DFT results

Task: estimate the HSE06 result for Hf2TaN (hafnium tantalum nitride) (Cmmm) (fixed Hf2ZrN cell).
Answer: density of states within about 0.2 eV of the Fermi level 0.368 states/eV per atom

Task: estimate the r²SCAN result for ScK2SbTeS3 (Pm) (remark: doubtful).
Answer: hole mass (harmonic mean over directions) 0.464 m_e

Q: What does PBEsol give for LaCu2Ga3 intermetallic (P6/mmm) (+1.6% equibiaxial strain in (10-10))?
A: The lowest optical phonon at the zone centre (negative if imaginary) is 75.72 cm⁻¹.

Task: estimate the r²SCAN result for VCr7 intermetallic (I4/mmm).
Answer: volume 12 Å³/atom

Task: estimate the HSE06+D3(BJ) result for In5GaSe3S3 (P3m1).
Answer: computed smallest direct gap 1.360 eV, hole mass (harmonic mean over directions) 0.300 m_e, shear modulus (Hill average) 19.94 GPa, Young's modulus (Hill average) 50.22 GPa, elastic constant C11 85.75 GPa and elastic constant C12 27.45 GPa

Task: estimate the HISS result for Sc2CuAgSe4 (scandium copper silver selenide) (Cm) (at a pressure of 1.5 GPa).
Answer: computed smallest direct gap 2.195 eV

Task: estimate the TASK result for RbY2InS4 (rubidium yttrium indium sulfide) (P-6m2).
Answer: computed band gap 2.6 eV

As measured, unstrained AgGaS2 (I-42d) has an electronic permittivity of 5.7 (optical reflectivity). As measured, unstrained AgGaS2 (chalcopyrite, I-42d) has a refractive index of 2.4 (mid-infrared).
Task: estimate the r²SCAN result for chalcopyrite AgGaS2 (I-42d) (-4.5% biaxial strain in the (001) plane, other dimensions held).
Answer: mean electronic relative permittivity 6.366 and long-wavelength refractive index (mean over directions) 2.523

Q: What does HSE06 give for AlCu (P6/mmm) (-2.4% uniaxial strain along [1-100]) (remark: doubtful: differences from other cells or methods may come from unequal k-meshes, smearings or other settings; without LO-TO splitting)?
A: The highest zone-center phonon is 348 cm-1.

Task: estimate the r²SCAN result for W2MoSi (P42/mmc) (on the lattice of V2MoSi).
Answer: mean distance to the nearest neighbour 2.440 Å and mean distance from the W site to its 14 nearest neighbours 2.764 Å

Q: What does r²SCAN give for Zr2CAs (P6_3/mmc)?
A: The volume is 17 Å³/atom.

Task: estimate the r2SCAN+rVV10 result for PbFe2I6 (C2/m).
Answer: lowest optical phonon at the zone centre (negative if imaginary) 27.99 cm⁻¹

Task: estimate the HSE12 result for PtLaSbO6 (P312) (+1.6% equibiaxial strain in (0001)).
Answer: computed smallest direct gap 4.658 eV

Q: What does HSE12 give for YNiSi2 (yttrium nickel silicide) (R-3m)?
A: The computed band gap is 0.0 eV.

Q: What does PBEsol give for ordered Hf0.5Zr0.5Mo (Fm-3m) (fixed HfTaMo2 cell) (remark: doubtful)?
A: The resistivity at 300 K is 25 μΩ cm.

Task: estimate the HSE06 result for ordered Mg0.25Cd0.5Hg0.25Te (P-42m).
Answer: lattice constant a 6.533 Å, lattice constant c 6.548 Å, density 5.705 g/cm³, mean distance to the nearest neighbour 2.816 Å, shortest distance from Mg to its first shell of neighbours 2.801 Å and longest distance from Mg to its first shell of neighbours 2.801 Å